First-principles data

When monoclinic DyIBr in P2₁/m (at the lattice parameters of LaIBr) is calculated with r2SCAN+D3(BJ), the net magnetic moment μ is 1.4 μB per atom.

When hexagonal close-packed Pt is calculated with r2SCAN meta-GGA, the volume is 15 Å³ per atom. In the lab, Pt (Fm-3m) shows a volume of 15.09 Å³/atom (diffraction).

We ran r2SCAN meta-GGA on trigonal In₄B₂As₅Sb in P3m1 and found that its Voigt–Reuss–Hill shear modulus is 26.02 GPa, its aggregate Young's modulus Y (VRH) is 68.56 GPa, its stiffness matrix element C11 is 86.96 GPa, its stiffness matrix element C12 is 48.45 GPa, its stiffness matrix element C13 is 37.41 GPa and its stiffness matrix element C33 is 154.2 GPa.

When monoclinic Mg₂HgZnS₄ in Cm is calculated with MACE-MPA-0 (machine-learned potential) (remark: without LO-TO splitting), the top zone-centre optical mode is 320 cm-1.

When rhombohedral In₃Al₂N₂P₃ in R3m is calculated with HSE06 hybrid DFT, the calculated energy gap is 0.0 eV.

When rhombohedral MgZrO₃ in R3̄ is calculated with HSE06 hybrid DFT, the ΔHf is -3.2 eV per atom.

We ran PET-OMAD-S (machine-learned potential) on hexagonal Ta₆GaSi in P6̄m2 (remark: without LO-TO splitting) and found that its top zone-centre optical mode is 296 cm-1.

When monoclinic TiSn₃S₆Se₂ in C2 (at 1 GPa) is calculated with HSE06 hybrid DFT, the calculated min. direct gap is 0.904 eV.

When BaSrGe2Se4 in P2/m (on the lattice of BaSrSn2Se4) is calculated with r2SCAN meta-GGA, the θD from the mean sound velocity is 239.2 K.

We ran HSE06 hybrid DFT on orthorhombic TiTaIrCo₅ in Pmm2 and found that its ΔHf is 0.0 eV per atom.

We ran PET-MAD-S 1.6 (machine-learned potential) on orthorhombic ordered Mg₀.₅Cd₀.₅Te in Amm2 and found that its B0 is 20 GPa.

We ran MACE-MPA-0 (machine-learned potential) on SrCoCuZn in R3m and found that its volume is 21 Å³ per atom.

When H6NiO3F3 in R3m is calculated with HLE17, the average DOS within approximately ±0.4 eV of the Fermi level is 0.201 states/eV per atom, the spin polarization around the Fermi energy is 99.62 % and the maximum site-projected spin moment is 1.008 Bohr magnetons.

We ran HSE06 hybrid DFT on Li2MgCl2Br2 in Cmmm and found that its calculated energy gap is 6.3 eV.

When orthorhombic Ti₂Rh₂Co₂ZnAl in Pmmm is calculated with r2SCAN meta-GGA, the volume is 13 Å³ per atom.

When rhombohedral La₄Se₃ in R3̄m is calculated with vdW-DF, the volume is 33 Å³ per atom.

When AlB2-type TaB₂ in P6/mmm is calculated with r2SCAN meta-GGA, the average DOS within approximately ±0.2 eV of the Fermi level is 0.323 states/eV per atom, the average Fermi velocity is 9.094 10⁵ m/s, the Voigt–Reuss–Hill shear modulus is 207.9 GPa, the aggregate Young's modulus Y (VRH) is 511.8 GPa, the stiffness matrix element C11 is 623.5 GPa and the stiffness matrix element C12 is 152.1 GPa. As measured, it has a shear modulus of 228 GPa (powder) and a Young's modulus of 478 GPa (ceramic, 298 K, extrapolated to zero porosity).

We ran MACE-MPA-0 (machine-learned potential) on tetragonal RuFeCoGa in P4/nmm and found that its total energy with respect to the F4̄3m-ordered phase is 4.510 meV atom⁻¹.

We ran r2SCAN meta-GGA on hexagonal Zr₂FeAs₂ in P6₃/mmc and found that its unit-cell parameter a is 4.055 Å, its lattice constant c is 12.15 Å, its density ρ is 7.452 g/cm^3 and its nearest-neighbor distance averaged over all atoms is 2.585 Å.

When BeHgZn3Se5 in C2 (Imm2 order with 20% unlike pairs) is calculated with GGA-PBEsol (remark: doubtful: it relaxed to a cell whose proportions differ from the given one's by over 8%), the volume is 22 Å³ per atom.

We ran HLE17 on rhombohedral Ge₇Si₂C in R3m and found that its average DOS within approximately ±0.2 eV of the Fermi level is 0.063 states/eV per atom.

When Hf2PdNiSi4 in Pm is calculated with r2SCAN meta-GGA, the average DOS within approximately ±0.2 eV of the Fermi level is 0.476 states/eV per atom.

We ran GGA-PBEsol on tetragonal CoCuAl in I4mm and found that its θD from the mean sound velocity is 493.1 K.

When monoclinic Zr₃W₃C₅ in Cm (+1% isotropic strain within the (001) plane) is calculated with r2SCAN meta-GGA, the unit-cell parameter a is 5.580 Å, the b is 9.649 Å, the lattice constant c is 5.528 Å, the density ρ is 10.50 g/cm^3, the nearest-neighbor distance averaged over all atoms is 2.125 Å and the shortest C–neighbor distance in the first coordination shell is 2.046 Å.

We ran r2SCAN meta-GGA on Ta4Ga3Al in Pmm2 and found that its average DOS within approximately ±0.2 eV of the Fermi level is 0.223 states/eV per atom.

When orthorhombic Y₃Si₅N₉O in Pbcm is calculated with B3PW91, the calculated min. direct gap is 4.698 eV.

When C4H7BrINS2 in Cc is calculated with r2SCAN meta-GGA, the ΔHf is -0.2 eV per atom.

We ran PET-OMat-S (machine-learned potential) on tetragonal MnNiN₂ in I4̄2d and found that its Voigt–Reuss–Hill shear modulus is 44.96 GPa, its aggregate Young's modulus Y (VRH) is 126.6 GPa, its stiffness matrix element C11 is 277.3 GPa, its stiffness matrix element C12 is 201.5 GPa, its stiffness matrix element C13 is 205.1 GPa and its stiffness matrix element C33 is 281.3 GPa.

We ran PET-OMat-S (machine-learned potential) on tetragonal Ru₂CuAl₄ in I4/mmm and found that its Voigt–Reuss–Hill shear modulus is 47.51 GPa, its aggregate Young's modulus Y (VRH) is 127.1 GPa, its stiffness matrix element C11 is 166.6 GPa, its stiffness matrix element C12 is 155.3 GPa, its stiffness matrix element C13 is 72.33 GPa and its stiffness matrix element C33 is 238.3 GPa.

When Hf2SnS5Se in P3m1 (+1.5% biaxial strain in the (0001) plane) is calculated with HSE06+D3, the calculated energy gap is 1.5 eV.

When monoclinic NbWS₄ in P2/m is calculated with v2-sregTM (remark: doubtful: the result may have an error that comes from the set-up or the analysis), the reflectance R at λ = 589 nm is 22.68 %, the n at 589 nm is 1.594 and the extinction coefficient at 589 nm is 1.232.

When orthorhombic Zr₃TiNb₂Ge₄ in Amm2 is calculated with r2SCAN meta-GGA, the volume is 18 Å³ per atom.